Calculated properties

[PBEsol] Cr4MnFeB4 [P4/m], -0.75% uniaxial strain along [001]: electronic density of states near the Fermi level (within about 0.2 eV) = 0.760 states/eV per atom, near-E_F spin polarization = 0.53 %, largest atomic spin magnetic moment = 1.456 Bohr magnetons, energy difference ΔE with respect to the unstrained lattice = 0.548 meV per atom, uniaxial stress (tension positive) = -2.770 GPa
[PBE] monoclinic AlGaYN₃ [Cm, No. 8], ε_[001] = -1.5%, uniaxial: cell length a = 5.887 Å, b-axis lattice constant = 10.30 Å, c lattice constant = 5.151 Å, theoretical density = 4.841 g/cm3, mean nearest-neighbour distance = 1.978 Å, minimum first-shell coordination distance d_min of N = 1.889 Å
[r2SCAN] tetragonal Sn₄PbTe₅ [I4/mmm, No. 139], biaxially strained by +3% in the (100) plane: average volume per atom = 34 Å^3/atom
[PBE+D3(BJ)] trigonal ZrSeTe [P3m1, No. 156]: electronic density of states near the Fermi level (within about 0.2 eV) = 0.256 states/eV per atom, mean carrier speed at the Fermi energy = 4.225 10⁵ m/s
[PBE+D3(BJ)] trigonal W₂SSe₃ [P3m1, No. 156], uniaxially strained by -1.5% along [11̄00], zero transverse strain: mean nearest-neighbour distance = 2.484 Å, minimum first-shell coordination distance d_min of S = 2.407 Å, maximum first-shell bond length around sulfur = 2.417 Å
[PBEsol] LaYSe3 [P3m1] (remark: without LO-TO splitting): maximum zone-center phonon frequency (no LO-TO splitting) = 195 cm^-1
[MACE-MPA-0 (machine-learned potential)] RuIrO4 [Cmmm]: average volume per atom = 11 Å^3/atom
[RPBE] Li2AgSn [F-43m]: electronic density of states near the Fermi level (within about 0.2 eV) = 0.254 states/eV per atom, mean carrier speed at the Fermi energy = 10.50 10⁵ m/s
[PBE] monoclinic Sc₂YN₃ [C2/m, No. 12]: energy relative to the ordered P2/m structure = -15.51 meV per atom
[PET-MAD-S 1.6 (machine-learned potential)] monoclinic Ga₂NSb [Cm, No. 8]: average volume per atom = 19 Å^3/atom
[PBEsol] orthorhombic barium orthogermanate (Ba₂GeO₄) [Pnma, No. 62], at the lattice parameters of Ba₂SiO₄: mean nearest-neighbour distance = 1.985 Å, mean Ge-site bond distance (CN = 4) = 1.757 Å
[PBE] marcasite FeS2 [Pnnm] (remark: doubtful): ε_s = 26; vs experimental value: FeS2 (Pa-3): static permittivity = 26.31 (infrared reflectivity oscillator fit)
[LDA] rhombohedral sodium yttrium fluoride (NaYF₄) [R3̄m, No. 166]: theoretical density = 4.059 g/cm3, mean nearest-neighbour distance = 2.210 Å, cell length a = 3.822 Å, c lattice constant = 18.23 Å, mean Y-site bond distance (CN = 8) = 2.230 Å; vs experimental value: NaYF4 (β, fluorite structure, Fm-3m): density = 3.87 g/cm³ (298 K)
[PBE] orthorhombic BiTi₈O₇ [Cmmm, No. 65], biaxially strained by +1.2% in the (001) plane: magnetic moment = 0.0 μB/atom
[LDA] TaNb3P4 [Imm2]: electronic density of states near the Fermi level (within about 0.2 eV) = 0.237 states/eV per atom
[PBE] ScNb3 [P2/m], -3% uniaxial strain along [100], other dimensions held: calculated electronic band gap = 0.0 eV
[r2SCANh] InGa2N3 [R3]: calculated E_g^dir = 1.909 eV
[GW (G0W0 from PBE)] tetragonal PTO, biaxially strained by -3.6% in the (110) plane: calculated electronic band gap = 3.2 eV
[PET-OMat-S (machine-learned potential)] t-zirconium dioxide: average volume per atom = 12 Å^3/atom; vs experimental value: volume = 11.13 Å³/atom (diffraction)
[HSE06@PBE] monoclinic ZnCd₅SSe₅ [Cm, No. 8], uniaxially strained by +2.4% along [010], zero transverse strain: calculated E_g^dir = 1.398 eV
[LDA] trigonal VNb₂N₃ [P3̄m1, No. 164], under an applied pressure of 1.5 GPa: electronic density of states near the Fermi level (within about 0.2 eV) = 0.597 states/eV per atom
[MACE-MPA-0+D3(BJ) (machine-learned potential)] trigonal GaAl₂P₂As [P3m1, No. 156], uniaxially strained by +2% along [112̄0], zero transverse strain: energy difference ΔE with respect to the unstrained lattice = 4.123 meV per atom, uniaxial stress (tension positive) = 3.097 GPa
[rigid-ion Morse (force field)] orthorhombic Sn₂SiGeO₈ [Imm2, No. 44]: average volume per atom = 10 Å^3/atom
[PBE+D3(BJ)] Sb3Ga2PAs4 [R3m] (remark: doubtful: the cells may differ in a second way, such as a distortion that only some of them made, so their differences needn't come from the stated change): E_form = -0.1 eV/atom